cubic SnTe (#225), constrained to the GeTe lattice / PW91 (remark: doubtful) / density of states within about 0.2 eV of the Fermi level: 0.101 states/eV per atom
trigonal CdZnTe$_2$ (#156), ε_[11$\bar{2}$0] = -2.25%, uniaxial / bond-order (force field) / volume: 30.4 Å³ per atom
trigonal Zn$_2$HgCd$_5$Se$_8$ (#156) / SevenNet-l3i5+D3(BJ) (machine-learned potential) / lowest optical phonon at the zone centre (negative if imaginary): 14.49 cm⁻¹
cubic Au$_7$Ag (#225) / EAM (force field) / volume: 16.9 Å³ per atom
cubic LiI (#225) / SCAN / Poisson's ratio (Hill average): 0.235 / longitudinal speed of sound in a polycrystal: 3.190 km/s / transverse speed of sound in a polycrystal: 1.876 km/s / elastic Debye temperature: 205.6 K [measured: Poisson's ratio = 0.261 (rock salt, single crystal, 295 K, Hill average of single-crystal constants, ultrasonic pulse), longitudinal speed of sound = 2.85 km/s (298 K), transverse speed of sound = 1.608 km/s (isotropic speed), Debye temperature = 200 K (from the low-temperature heat capacity)]
orthorhombic WTiO$_5$ (#38) / SCAN / density of states within about 0.2 eV of the Fermi level: 0.069 states/eV per atom
triclinic Hg$_4$S$_2$SeTe (#1), Cm ordering, 46% unlike pairs / PBE+D3 / calculated band gap: 0.00 eV
monoclinic InSc$_3$Y$_2$N$_6$ (#12) / DFT-r2SCAN (remark: without LO-TO splitting) / top optical phonon: 609 cm⁻¹
MgZn3O4 (P3m1) / DFT-PBEsol / lowest optical phonon at the zone centre (negative if imaginary): 70.81 cm⁻¹
GeBr4 (P-43m) / rev-vdW-DF2 / calculated band gap: 1.89 eV
monoclinic SnSi$_4$CGe$_4$ (#8), +1.6% (001) biaxial strain, out-of-plane dimension fixed / DFT (LDA) / calculated band gap: 0.00 eV
trigonal Mg$_4$Se$_3$Te (#156), ε_[1$\bar{1}$00] = -0.8%, uniaxial / DFT-PBEsol / lattice constant a: 4.282 Å / lattice constant c: 13.90 Å / density: 3.453 g/cm³ / mean distance to the nearest neighbour: 2.593 Å / shortest distance from Mg to its first shell of neighbours: 2.573 Å / longest distance from Mg to its first shell of neighbours: 2.794 Å
wurtzite CdO / DFT-PBE / elastic constant C44: 18.24 GPa / Poisson's ratio (Hill average): 0.403 / longitudinal speed of sound in a polycrystal: 4.278 km/s / transverse speed of sound in a polycrystal: 1.722 km/s / elastic Debye temperature: 224.9 K [measured: CdO (Fm-3m): Debye temperature = 450 K]
cubic Fe$_4$HfZr (#216) / DFT-PBEsol / volume: 13.7 Å³ per atom
PbSnBr6 (P312) / rev-vdW-DF2 / bulk modulus: 9 GPa
PdBr$_2$, 2D sheet, constrained to the NiBr$_2$ lattice / WC / density of states within about 0.2 eV of the Fermi level: 1.640 states/eV per atom